Computed values

RbK2ReO4 in I-4, -0.8% biaxial strain in the (001) plane; LC-ωPBE; calculated E_gap 9.19 eV
MoSi2-type AlAu2 in I4/mmm; DFT (LDA); calculated E_gap 0.00 eV; vs experimental value: AlAu2 (phase not stated): band gap = 0 eV (metallic, no gap)
Ni3Nb in Pmmn, biaxially strained by +1.6% in the (010) plane; DFT (r2SCAN); calculated E_gap 0.00 eV
VLiBeO4 in I-4; hybrid DFT (HSE06); calculated E_gap 5.29 eV
ordered Mg0.75Zn0.25O in P-6m2, at p = 3 GPa; DFT (r2SCAN); calculated E_gap 3.08 eV
wurtzite-derived Zn2PN3, biaxially strained by +2% in the (010) plane; DFT (r2SCAN); calculated E_gap 2.89 eV; vs experimental value: unstrained Zn2PN3 (Cmc21): band gap = 3.7 eV (powder, diffuse reflectance)
ordered InAs0.4P0.6 in R3m; hybrid DFT (HSE06); calculated E_gap 0.82 eV; vs experimental value: InAs0.4P0.6 (alloy, F-43m): band gap = 0.93 eV (film, 4 K, photoluminescence)
Pt3RhCu2Al6 in I4mm, +2% biaxial strain in the (001) plane, other dimensions held; hybrid DFT (HSE06); calculated E_gap 0.00 eV
NbInF6 in Fm-3m; GW (G0W0@HSE06); calculated E_gap 7.79 eV
ordered Zn0.5Hg0.5Te in P-4m2; DFT (PBEsol) (remark: doubtful: the gap is so narrow that the bands may be crossed or inverted); calculated E_gap 0.07 eV
SrGaPO in P3m1; ωB97X; calculated E_gap 7.04 eV
Sn7Ge3Si2 in P3m1; rVV10; calculated E_gap 0.00 eV
L12 PtFe3, +2.4% biaxial strain in (110), no Poisson relaxation; hybrid DFT (HSE06); calculated E_gap 0.00 eV
Al2MoHf3 in P-3m1; DFT (r2SCAN); calculated E_gap 0.00 eV
NaK2Br3 in Immm; DD-PBE0; calculated E_gap 7.19 eV
MoSiC2 in R3m; PBEsol+DMFT; calculated E_gap 0.00 eV
MoW2Ta3 in Cmm2; HISS; calculated E_gap 0.00 eV
Mo2Ti2N3 in I4/mmm; DFT (LDA); calculated E_gap 0.00 eV
Co3Si in Pm-3m, +1.5% biaxial strain in the (111) plane, other dimensions held; DFT (r2SCAN); calculated E_gap 0.00 eV; vs experimental value: unstrained Co3Si (phase not stated): band gap = 0 eV (metallic, no gap)
YAuS2 in P2/m; mBEEF; calculated E_gap 1.25 eV
PdAs2 in C2/c; DD-RSH-CAM; calculated E_gap 0.77 eV
InScYN3 in P3m1, -2.25% biaxial strain in (10-10), no Poisson relaxation; DFT (LDA); calculated E_gap 1.00 eV
Ba2SrPbSe4 in P2/m; evGW0@r2SCAN; calculated E_gap 3.21 eV
SnTa2O6 in C2/c; hybrid DFT (HSE06); calculated E_gap 3.12 eV
AgSi2P3 in Imm2; MS-PBEl; calculated E_gap 0.00 eV
AlSBr in Pmn2_1, cell parameters taken from GaSBr; r2SCAN+D4; calculated E_gap 3.12 eV
Zn3V in Fm-3m; HISS; calculated E_gap 0.00 eV
3R-WS2, uniaxial strain ε = -0.5% along [11-20]; HLE17; calculated E_gap 1.23 eV; vs experimental value: unstrained WS2 (3R, R3m): optical gap = 2.07 eV
ZnHg2Cd2Se5 in Imm2; DFT (PBEsol); calculated E_gap 0.00 eV
NbTaO2Br4I2 in Cm, uniaxial strain ε = +0.8% along [001]; HSE06+D3(BJ); calculated E_gap 1.75 eV
PbSrSeO6 in P312, cell parameters taken from SrPbTeO6; hybrid DFT (HSE06); calculated E_gap 2.52 eV
BaZrO3 in I4/mcm, +3% biaxial strain in the (001) plane; hybrid DFT (HSE06); calculated E_gap 4.52 eV; vs experimental value: unstrained BaZrO3 (Pm-3m): band gap = 5.1 eV (powder, UV-vis diffuse reflectance)